First-principles data

We ran HSE on alpha-KNO3 in Pnma, no. 62 and found that its theoretical electronic band gap is 5.0 eV. When clinopyroxene Ge2NaO6Sc is calculated with G0W0 with spin-orbit coupling, the theoretical electronic band gap is 6.7 eV. We ran HSE on Ca4S3Se in Pm-3m, no. 221 and found that its theoretical electronic band gap is 3.3 eV. When In5P3Te3 in Cm, no. 8 is calculated with r²SCANh, the theoretical electronic band gap is 1.1 eV. When AgCdGaTe3 in Cm, no. 8 is calculated with HSE, the theoretical electronic band gap is 0.8 eV. We ran HSE on CdHg2MgTe4 in I-42m, no. 121 and found that its theoretical electronic band gap is 1.1 eV. We ran r²SCAN0 on Al2CdO4 in R-3, no. 148 and found that its theoretical electronic band gap is 5.7 eV. When MnO4V in Imma, no. 74 is calculated with HSE, the theoretical electronic band gap is 2.5 eV. When ScNiIn in Pmma is calculated with r²SCAN, the theoretical electronic band gap is 0.0 eV. We ran r²SCAN+U on O'3-NaNiO2 and found that its theoretical electronic band gap is 0.7 eV. When Bi2PbS4 in Pnma, no. 62 is calculated with HSE, the theoretical electronic band gap is 1.5 eV. We ran HSE on calcite-type CMgO3 and found that its theoretical electronic band gap is 7.2 eV. We ran evGW0 on As2CaCd2 in P-3m1, no. 164 and found that its theoretical electronic band gap is 1.1 eV. We ran HSE on ZnMoO2 in C2/m and found that its theoretical electronic band gap is 1.1 eV. We ran DD-RSH-CAM with spin-orbit coupling on KLaNaO5Ta in P4/nmm, no. 129 and found that its theoretical electronic band gap is 6.9 eV. When AlAsGe in R3m, no. 160 is calculated with HSE, the theoretical electronic band gap is 1.2 eV. When HO3Sb in Fdd2, no. 43 is calculated with HSE, the theoretical electronic band gap is 3.2 eV. We ran HSE on Ba6F34Mg11 in P-1, no. 2 and found that its theoretical electronic band gap is 9.0 eV. When Mg4SSe3 in R3m, no. 160 is calculated with DD-r²SCANH with spin-orbit coupling, the theoretical electronic band gap is 4.6 eV. When ZrCuSiAs-type AsLaOZn in P4/nmm, no. 129 is calculated with r²SCANh, the theoretical electronic band gap is 1.4 eV. Experiment gives it a band gap of 1.5 eV (tetragonal ZrCuSiAs-type, quoted from earlier work). When GaKO2 in Ima2, no. 46 is calculated with HSE, the theoretical electronic band gap is 4.7 eV. When In2AlP3 in I-4m2 is calculated with HSE, the theoretical electronic band gap is 2.1 eV. When CaNi3 in R-3m, no. 166 is calculated with r²SCAN, the theoretical electronic band gap is 0.0 eV. In experiments on it, the band gap is 0 eV (a metal, no gap). We ran r²SCAN on Gd2SiO5 in C2/c and found that its theoretical electronic band gap is 4.9 eV. When Gd2SiO5 (P21/c) is measured, the band gap is 5.95 eV. We ran HSE06+D3 on O3PRb in Pna21, no. 33 and found that its theoretical electronic band gap is 7.0 eV. When Ge2Te3 in C2/m, no. 12 is calculated with HSE, the theoretical electronic band gap is 0.8 eV. We ran r²SCAN on triclinic CuO4W and found that its theoretical electronic band gap is 1.3 eV. When it is measured, the band gap is 2.3 eV (triclinic, wolframite-related, 300 K, optical absorption). We ran an optimally tuned hybrid with spin-orbit coupling on As5CsS8 in Cm, no. 8 and found that its theoretical electronic band gap is 1.2 eV. We ran HSE on orthorhombic GeS2 and found that its theoretical electronic band gap is 3.5 eV. When GeS2 (amorphous) is measured, the optical gap is 3.2 eV (298 K, approximate). We ran HSE on Zn3In2O6 in P1 and found that its theoretical electronic band gap is 2.5 eV. In the lab, Zn3In2O6 (lamellar, wurtzite-type ZnO slabs interspersed with InO3 lamella, R-3m) shows a band gap of 2.6 eV. We ran r²SCAN+U on LiO5V2 in Pmn21, no. 31 and found that its theoretical electronic band gap is 1.3 eV. When Al2Cu2S3Te in C2, no. 5 is calculated with DD-r²SCANH with spin-orbit coupling, the theoretical electronic band gap is 2.6 eV.